Simulation summary

Calculations on LaGaIn2O6 [R3] with MACE-MPA-0+D3(BJ) (machine-learned potential) yield a Hill shear modulus of 54.26 GPa, a Young's modulus (Voigt–Reuss–Hill average) of 143.7 GPa, a stiffness matrix element C11 of 250.5 GPa, a stiffness matrix element C12 of 132.9 GPa, a stiffness matrix element C13 of 82.40 GPa and a stiffness matrix element C33 of 171.8 GPa.
Calculations on CrPtS₄ [P2/m, No. 10] (uniaxial strain ε = +0.75% along [001]) with rev-vdW-DF2 yield a net magnetization of 0.40 μB/atom.
With Stillinger-Weber (force field), we obtain for ordered Cd₀.₂Zn₀.₈Se [I4̄m2, No. 119] (uniaxial strain ε = +0.8% along [110]) a mean atomic volume of 23.8 Å³/atom.
Calculations on ordered WSe₁.₇₅Te₀.₂₅ [P3m1, No. 156] (+3% biaxial strain in (0001), no Poisson relaxation) with PBE+D3(BJ) yield a hole effective mass mh* harmonically averaged over directions of 0.937 m₀, a strain energy per atom of 24.14 meV/atom and an avg. in-plane stress (+ = tension) of 6.035 GPa.
Calculations on PbCaTi2O6 [R3m] (-3% biaxial strain in the (0001) plane) with GGA-PBEsol yield a strain energy per atom of 24.11 meV/atom and an avg. in-plane stress (+ = tension) of -10.86 GPa.
Calculations on Bi₂FeO₆Ti [Amm2, No. 38] with HSE yield a computed band gap Eg of 1.87 eV.
With PBE0@PBE, we obtain for GeBiSb3Te7 [P3m1] (-1.5% biaxial strain in the (0001) plane) (remark: doubtful: the step to a band edge, which was taken from another method's bands, may not hold here) a computed minimum direct band gap of 1.218 eV.
Calculations on 2H-tin disulfide [P3̄m1, No. 164] with DFT-LDA yield a mean atomic volume of 21.6 Å³/atom.
Calculations on BrCs₃I₂ [P4/mmm, No. 123] with DFT-LDA yield a mean atomic volume of 40.9 Å³/atom.
Calculations on iron(II) fluoride [P4₂/mnm, No. 136] (uniaxial strain ε = -1% along [110]) with GGA-PBEsol (remark: not the ground state) yield an average transverse strain of 0.397 %.
With DFT-LDA, we obtain for Ge₃Si₅Sn₄ [Cm, No. 8] a distance from silicon to the closest atom in its first coordination shell of 2.300 Å and a largest Si–ligand distance in the first coordination shell of 2.612 Å.
With PET-OMat-S (machine-learned potential), we obtain for rock-salt CdTe [Fm-3m] a mean atomic volume of 28.9 Å³/atom. As measured, CdTe (F-43m) has a volume of 34.01 Å³/atom (diffraction).
With revPBE, we obtain for zinc-blende ZnS ((001) in-plane biaxial strain of -1.2%) a me* of 0.18 m₀. As measured, unstrained ZnS (zincblende, F-43m) has an electron mass of 0.34 m_e (average mass at zone centre).
With PET-OMat-S (machine-learned potential), we obtain for ordered In₀.₇₅Al₀.₂₅S [I4̄2m, No. 121] a formation energy of -0.63 eV atom⁻¹.
Calculations on AlBiO₃ [R3, No. 146] with GGA-PBE yield a formation energy of -1.92 eV atom⁻¹.
Calculations on InBSb2 [P3m1] (at 6 GPa) with GGA-PBEsol yield a computed band gap Eg of 0.00 eV.
With CHGNet 0.3.0 (machine-learned potential), we obtain for WC-type niobium nitride (remark: without LO-TO splitting) a highest optical phonon frequency at Γ of 514 cm-1.
With GGA-PBE, we obtain for LaAsTe [Pnma] (+3.6% biaxial strain in the (001) plane) a strain energy per atom of 24.77 meV/atom and an avg. in-plane stress (+ = tension) of 3.611 GPa.
Calculations on RuNiGeSi [P21/m] (+3% biaxial strain in the (010) plane) with GGA-PBEsol yield a mean density of states in a window of roughly ±0.2 eV centred on EF of 0.426 states/eV per atom, a strain energy per atom of 24.63 meV/atom and an avg. in-plane stress (+ = tension) of 9.359 GPa.
Calculations on ordered GeSe₀.₅Te₀.₅ [Cm, No. 8] (ordering with Cm symmetry, 39% of pairs unlike) with PET-OMat-S (machine-learned potential) yield a Hill shear modulus of 17.72 GPa, a Young's modulus (Voigt–Reuss–Hill average) of 44.29 GPa, a ν_VRH of 0.250, a polycrystalline longitudinal sound velocity of 3.090 km/s, a vt (polycrystal) of 1.785 km/s and a Debye temperature derived from elastic moduli of 198.5 K.
Calculations on Sb2STe2 [P3m1] with PBE+D3(BJ) yield a lattice parameter a of 4.143 Å, a cell parameter along the c axis of 28.73 Å, a mass per unit volume of 6.192 g cm⁻³, a mean nearest-neighbour distance of 2.918 Å, a distance from tellurium to the closest atom in its first coordination shell of 2.964 Å and a largest Te–ligand distance in the first coordination shell of 3.162 Å.
With GFN1-xTB (tight binding), we obtain for ordered InP₀.₇₅As₀.₂₅ [Amm2, No. 38] (+2% strain along [001], no Poisson relaxation) a strain energy per atom of 2.750 meV/atom and a uniaxial stress (tension positive) of 1.629 GPa.
With GGA-PBE, we obtain for ordered In₀.₇₅Ga₀.₂₅P [P4̄3m, No. 215] a mean atomic volume of 25.0 Å³/atom.
Calculations on LaNi₃ [R3̄m, No. 166] (uniaxial strain ε = -2% along [11̄00]) with PET-OMat-S (machine-learned potential) yield a strain energy per atom of 2.111 meV/atom and a uniaxial stress (tension positive) of -2.239 GPa.